Calculated properties

Calculations on Ge2Sc2Te5 [P-3m1, trigonal] (under uniaxial strain of +2% in the [1-100] direction) with rVV10 (remark: doubtful) yield an effective mass of electrons of 0.48 m_e. Calculations on Ti2TaNi2Al11 [P4mm] (+3% biaxial strain in the (100) plane, other dimensions held) with DFT-PBE yield an average nearest-neighbour interatomic distance of 2.738 Å, a shortest Ni–X distance (X in the first shell) of 2.572 Å and a largest Ni–ligand distance in the first coordination shell of 2.995 Å. With DFT-PBE, we obtain for ordered Hf0.25Zr0.75S2 [P1, triclinic] (under uniaxial strain of -1.6% in the [100] direction) a cell volume per atom of 20.6 Å3/atom. With PET-OMAD-S (machine-learned potential), we obtain for Ge2SiN4 [Cc] (-0.75% biaxial strain in the (001) plane) a cell volume per atom of 10.6 Å3/atom. As measured, ZnSnP2 (I-42d) has a band gap of 1.45 eV (298 K). Calculations on zinc tin phosphide (ZnSnP2) [Aem2, orthorhombic] with HSE06@PBE yield a calculated band gap of 1.49 eV. With DFT-PBE, we obtain for ordered Cs0.5Rb0.5I [P-3m1, trigonal] (remark: without LO-TO splitting) a highest phonon wavenumber at q = 0 (without LO–TO splitting) of 76 1/cm. Calculations on Hf2MoRu3Si3 [Amm2, orthorhombic] with DFT-r2SCAN yield a heat of formation of -0.79 eV atom⁻¹. Calculations on RbLiTa2O6 [Cmmm] (on the lattice of KLiTa2O6) with DFT-PBEsol yield an average nearest-neighbour interatomic distance of 2.131 Å and a ⟨dNN⟩ (Rb site, 12-fold coordination) of 2.813 Å. Experiment gives unstrained SnSe (Fm-3m) a volume of 27.27 Å³/atom (diffraction). Calculations on rock-salt SnSe [Fm-3m] (-1.2% biaxial strain in the (110) plane) with DFT (LDA) yield a cell volume per atom of 25.1 Å3/atom. With rev-vdW-DF2, we obtain for zirconium monosulfide (ZrS) [P4/nmm, tetragonal] ((001)-plane biaxial strain: -0.75%) an electronic density of states near the Fermi level (within about 0.2 eV) of 0.681 states/eV per atom, a strain energy per atom of 2.026 meV per atom and a mean in-plane normal stress in the tension-positive convention of -2.336 GPa. With MACE-MPA-0 (machine-learned potential), we obtain for InGaPAs [R3m] (+1.5% biaxial strain in the (0001) plane) a strain energy per atom of 4.654 meV per atom and a mean in-plane normal stress in the tension-positive convention of 1.919 GPa. Calculations on RuPtO4 [Cmmm, orthorhombic] with vdW-DF yield a cell volume per atom of 11.4 Å3/atom. Calculations on HfSnS4 [Cmmm, orthorhombic] (at p = 1.5 GPa) with DFT-PBE yield a cell volume per atom of 22.9 Å3/atom. With DFT-PBEsol, we obtain for TaAl [P4/mmm, tetragonal] (under uniaxial strain of +2% in the [001] direction) an a-axis lattice constant of 2.789 Å, a c-axis lattice parameter of 4.254 Å, a density of 10.43 g/cm^3, an average nearest-neighbour interatomic distance of 2.789 Å, a shortest Ta–X distance (X in the first shell) of 2.789 Å and a largest Ta–ligand distance in the first coordination shell of 2.901 Å. Measurements on Zr0.5Ti0.5O2 (alloy, Pbcn) find a band gap of 3.65 eV (diffuse reflectance at room temperature). Calculations on ordered Zr0.5Ti0.5O2 [Cmmm, orthorhombic] with DFT-PBE yield a calculated band gap of 2.09 eV. With rigid-ion Morse (force field), we obtain for ordered Mg1.5Zn0.5SiO4 [R-3m, rhombohedral] ((0001)-plane biaxial strain: +0.8%) a strain energy per atom of 1.394 meV per atom and a mean in-plane normal stress in the tension-positive convention of 2.861 GPa. With DFT-PBE, we obtain for monoclinic barium bismuthate [C2/m, monoclinic] ([100], [010] shear strain component = +1.12%) an electronic density of states near the Fermi level (within about 0.2 eV) of 0.039 states/eV per atom, a strain energy per atom of 0.250 meV per atom and a tangential stress of 0.413 GPa. Calculations on CoAg2Cu [R3m, rhombohedral] with DFT-PBE yield a heat of formation of 0.24 eV atom⁻¹. Calculations on ordered PtGe0.5Si0.5 [Pmc2_1, orthorhombic] (under uniaxial strain of -1.6% in the [100] direction) with PET-MAD-S 1.6 (machine-learned potential) yield a cell volume per atom of 15.7 Å3/atom. Calculations on ordered Cd0.25Zn0.75O [Cm, monoclinic] with DFT-r2SCAN yield a ⟨dNN⟩ (Cd site, 4-fold coordination) of 2.166 Å. With DFT-r2SCAN, we obtain for PdIn [Pm-3m, cubic] (at p = 6 GPa) an electronic density of states near the Fermi level (within about 0.2 eV) of 0.297 states/eV per atom and a mean carrier speed at the Fermi energy of 11.48 10⁵ m/s. Calculations on PbSi2C3 [P3m1, trigonal] with DFT-PBEsol (remark: doubtful: it includes the strain energy of another functional's geometry) yield a heat of formation of 0.53 eV atom⁻¹. With PET-OMAD-S (machine-learned potential), we obtain for WNi2Al [Fm-3m, cubic] (at p = 12 GPa) (remark: without LO-TO splitting) a highest phonon wavenumber at q = 0 (without LO–TO splitting) of 334 1/cm. With PET-OMAD-S (machine-learned potential), we obtain for YScAuGa [P-43m, cubic] ((001)-plane biaxial strain: +1.6%) a cell volume per atom of 20.6 Å3/atom.